First-principles data

Q: What does PET-OMat-S (machine-learned potential) give for monoclinic Ba2Sr2PbGeS8 in Pm, monoclinic (remark: doubtful: the cell and its end members may not have kept one structure)?
A: The mixing energy relative to BaSrGeS4 and BaSrPbS4 in the P21/m structure is 9.503 meV atom⁻¹.

Task: estimate the DFT (r2SCAN) result for the monoclinic Sc3Te4(110) surface in C2/m, monoclinic (film 7.8 angstroms in thickness).
Answer: electron work function 4.14 eV

Q: What does DFT (r2SCAN) give for a neutral S vacancy (next to 4 Zn) in MgZn3S2Se2 in R3m (32-atom cell, from the pure elements)?
A: The ΔEf is 4.05 eV.

Task: estimate the PET-OMAD-S (machine-learned potential) result for the tetragonal CaPtPdGa2(100) surface in P4/nmm, tetragonal (film 8.2 angstroms in thickness).
Answer: specific surface energy 1.04 J/m2

Q: What does rVV10 give for a 2D sheet of trigonal HfZrNbS6 in P312, trigonal (layer count 2)?
A: The cleavage energy Ecl is 0.44 J/m2.

Task: estimate the DFT (r2SCAN) result for neutral antisite Al on the Cu sublattice (Al_Cu) (next to 5 Al and 3 Ni) in monoclinic Pt2NiCu2Al7 in Cm, monoclinic (vs. pure elements, 36 atoms/cell).
Answer: ΔEf 0.18 eV

Q: What does DFT (r2SCAN) give for Cd on the Ag site (Cd_Ag) in cubic KAg3ZrSe4 in P-43m, cubic (with 8.33% cadmium) (remark: doubtful: the moment doesn't fit the electron count, so bands are partly filled on this k-mesh)?
A: The total spin moment ms of the cell is 0.750 μ_B and the max. atomic spin moment ms is 0.112 μ_B.

Task: estimate the PBEsol+D3 result for monoclinic CsAgS3 in C2/c, monoclinic.
Answer: effective mass of electrons 0.46 m₀

Task: estimate the DFT (PBEsol) result for Be3HgTe3S in R3m (remark: doubtful).
Answer: total (electronic + ionic) dielectric constant 11.8

Q: What does r2SCAN+rVV10 give for Ge on the Ga site (Ge_Ga) (4-fold site) in orthorhombic KGa3 in F222, orthorhombic (1 out of 18) (remark: doubtful: it includes the strain energy of another functional's geometry)?
A: The ΔE_sub is 0.64 eV.

Q: What does DFT (r2SCAN) give for Pd2InPb3 in Fmm2?
A: The ρ_calc is 11.53 g/cm³, the mean nearest-neighbour (NN) spacing is 2.915 angstrom, the unit cell dimension a is 5.856 angstrom, the unit-cell parameter b is 9.553 angstrom, the lattice constant c is 9.777 angstrom and the avg. distance from In to its 15 NNs is 3.387 angstrom.

Q: What does DFT (r2SCAN) give for the hexagonal Ta2Co3Si(10-10) surface in P63/mmc, hexagonal (film 4.2 angstroms in thickness)?
A: The mean nearest-neighbour (NN) spacing is 2.407 angstrom, the film thickness t from the outermost nuclear positions is 2.904 angstrom and the shortest interatomic distance d_min is 2.316 angstrom.

Q: What does MS1 give for the (100) surface of FrPbBi in Imm2 (10.3 Å film)?
A: The E_vac − E_CBM is 2.62 eV.

Q: What does PET-OMat-S (machine-learned potential) give for Se on the Te site (Se_Te) (next to 3 Sc) in trigonal Sc2GeSb2Te7 in P-3m1, trigonal (1 out of 21) (remark: doubtful: it includes the strain energy of another functional's geometry)?
A: The ΔE_sub is -0.67 eV.

Q: What does DFT (r2SCAN) give for the (001) surface of In2HfO5 in Cmcm (16.1 Å film)?
A: The specific surface energy is 1.22 J/m2.

Q: What does hybrid DFT (HSE06) give for a neutral vacant Cs site (Va_Cs) in cubic Cs2LiTlCl6 in Fm-3m, cubic (vs. pure elements, 30 atoms/cell) (remark: doubtful: it includes the strain energy of another functional's geometry)?
A: The ΔEf is 6.49 eV.

Task: estimate the BLYP result for neutral antisite Ir on the Mg sublattice (Ir_Mg) in rhombohedral Mg2IrCu3 in R-3m, rhombohedral (vs. pure elements, 24 atoms/cell) (remark: doubtful: it includes the strain energy of another functional's geometry).
Answer: ΔEf 1.31 eV

Task: estimate the DFT (PBEsol) result for Cd on the Cu site (Cd_Cu) in tetragonal AgCu2I4 in P-42m, tetragonal (1 out of 8).
Answer: DOS near EF (about ±0.4 eV) 0.636 states/eV per atom

Task: estimate the DFT (PBEsol) result for Sr2Zn3 in Cmce.
Answer: bulk modulus B 36 GPa

Q: What does hybrid DFT (HSE06) give for the orthorhombic CaAg2SiSe4(100) surface in I222, orthorhombic (film 10.6 angstroms in thickness) (remark: doubtful: the cells may differ in a second way, such as a distortion that only some of them made, so their differences needn't come from the stated change)?
A: The calculated energy gap is 1.31 eV.

Q: What does DFT (r2SCAN) give for tetragonal Mn2Ru2Rh2SiGe in P-4m2, tetragonal (remark: doubtful: it includes the strain energy of another functional's geometry)?
A: The mixing energy relative to MnRuRhGe and MnRuRhSi in the F-43m structure is 0.576 meV atom⁻¹.

Task: estimate the WC result for C1b MnPtSn.
Answer: DOS near EF (about ±0.4 eV) 0.622 states/eV per atom, DOS spin polarization near EF -17.61 % and max. atomic spin moment ms 3.760 μ_B
In the lab, it shows an ordered moment of 3.52 μB (cubic half-Heusler, for Mn, 2 K, powder neutron diffraction).

Task: estimate the SOGGA result for a neutral vacant Co site (Va_Co) (site 2 of 3) in monoclinic Co3Ni4Al7 in Pm, monoclinic (periodic cell with 28 atoms).
Answer: DOS near EF (about ±0.4 eV) 0.528 states/eV per atom

Q: What does r2SCAN+rVV10 give for Nb on the Ti site (Nb_Ti) in tetragonal TiMnGa4 in P4/mmm, tetragonal (1 out of 4)?
A: The ΔE_sub is 0.80 eV.